Calculated properties

CoGe2O6Sr in No. 146 was studied in PET-OMat, harmonic, on a structure that the potential relaxed and DFT didn't, where its lowest Γ-point optical phonon frequency from a machine-learned potential (negative if imaginary) equals 98 cm^-1, its highest Γ-point phonon frequency without LO-TO splitting (machine-learning potential) equals 608 cm^-1, its minimum phonon frequency over cell-doubling q-points with a machine-learned interatomic potential (negative values denote imaginary frequencies) equals 50 cm^-1, its largest imaginary phonon frequency from a machine-learning potential (given as negative, 0 if none) equals 0 cm^-1, its maximum phonon frequency (machine-learning potential) equals 639 cm^-1 and its average phonon frequency from a machine-learning interatomic potential equals 348 cm^-1.
Within PBE, PrRu2In2B in P4/mmm (remark: 4f moments left out) is found to have a net magnetic moment μ of 0.00 μB per atom.
Within a learned potential, on a structure that the potential relaxed and DFT didn't, Be3N2 in Pnma is found to have a MLIP-relaxed volume (no DFT relaxation) of 6.87 Å³ per atom, an energy of formation ΔEf from a machine-learned interatomic potential at the geometry optimized with that potential rather than DFT of -1.162 eV atom⁻¹ and a MLIP energy above competing phases (MLIP-relaxed structure, no DFT relaxation) of 65 meV per atom. As measured, Be3N2 (Ia-3) has a volume of 6.75 Å³/atom (diffraction). As measured, Be3N2 (α, cubic, Ia-3) has a formation enthalpy of -140.6 kcal/mol (298 K).
Within r²SCAN, MnFe3As2 in P4mm is found to have a D_calc of 7.23 g cm⁻³, an atomisation energy per atom of 3.98 eV atom⁻¹ and a density of states at the Fermi level of 0.479 per eV per atom.
Within HSE06, β-AsLiSe2 is found to have a computed min. direct gap of 1.36 eV. When AsLiSe2 (Cc) is measured, the band gap is 1.06 eV (powder).
Cs2UPoO6 in Fm-3m was studied in r²SCAN, where its D_calc equals 7.91 g cm⁻³, its energy relative to competing phases equals 63 meV per atom and its atomisation energy per atom equals 4.85 eV atom⁻¹.
CsLi2MnO4 in R3m was studied in r²SCAN+U, where its computed min. direct gap equals 2.03 eV.
Within r²SCAN+U, FeINaO6 in No. 5 is found to have a net magnetic moment μ of 0.00 μB per atom.
HfN2Sr in No. 129 was studied in PBE, where its cell volume per atom equals 16.9 Å³ per atom.
Within HSE06, O6TaTiY in No. 163 is found to have a formation enthalpy of -3.31 eV atom⁻¹.
Within PBE, GeNbRh in No. 62 (compare: elements) is found to have an equilibrium volume V0 (GGA-PBE) of 15.65 Å³ per atom and a GGA-PBE formation energy E_form of -0.618 eV atom⁻¹.
NiO4Rh2 in No. 227 was studied in r²SCAN, where its net magnetic moment μ equals 0.00 μB per atom.